First-principles data

TiN/HfO₂/SiO₂ interface model with HfO₂ and SiO₂ thicknesses of 1.8 and 0.4 nm, 1 Al in its cap plane and 3 N in its oxygen plane | VASP (PBE) | transistor threshold voltage VTH: -0.163 V | log₁₀(J_gate): -0.263 A/cm² | effective workfunction: 4.03 eV
SiO2: α-quartz with 3 Ge and 1 O added, and 3 Si removed, in charge state −2, structure fd4b5b | Our DFT code (PBEsol) | energy referenced to the starting point: -1.23 eV
Ac₂Sn₂O₇ [Cmc2₁] | r2SCAN | formation energy from the elements: -2.73 eV/atom
ZnGa₂ZrN₄ [R3m] | a calculation of effective masses (r2SCAN on HSE06's structure, without spin-orbit coupling) | smallest principal value of the conduction-band effective mass tensor: 0.64 m_e | electron effective mass in the heaviest direction: 6.54 m_e | DOS effective mass of electrons mde: 2.82 m_e | energy of the next band above the CBM at the same k-point, relative to the CBM: 2.08 eV | smallest vertical gap to the next band up among states near the conduction band edge: 1.97 eV | ⟨mh*⟩: 0.70 m_e
MgPt2 [Pnma] | r2SCAN | formation energy from the elements: -0.70 eV/atom
KGeI₃ [R3̄] | optB86b-vdW | magnetic moment per atom: 0.00 μB/atom
LaP₂ (112̄) surface [P2₁/c] | r2SCAN+rVV10 | WF: 4.19 eV
4-fold vacancy next to two Sc atoms in HfO₂ (Δμ(O) = −2 eV) | VASP (HSE06 single points, Freysoldt) | thermal depth of the first trapped electron: 1.68 eV | E_rel (first electron): 1.17 eV
BaYPb [I4/mmm], (001) surface | PBE | WF: 2.09 eV
CaAg (111) surface [Cmcm] | r2SCAN | WF: 3.09 eV
Ca2Si [Fm-3m] | r2SCAN+rVV10 | formation energy from the elements: -0.54 eV/atom [expt.: Ca2Si (Pnma): formation enthalpy -168 kJ/mol (powder, 298 K, Knudsen effusion mass spectrometry and microbalance)]
Li₂MoO₄ [Pnma] | r2SCAN | self-trapping energy EST of a hole: 0.72 eV | self-trapped hole (STH) level above Ev: 1.84 eV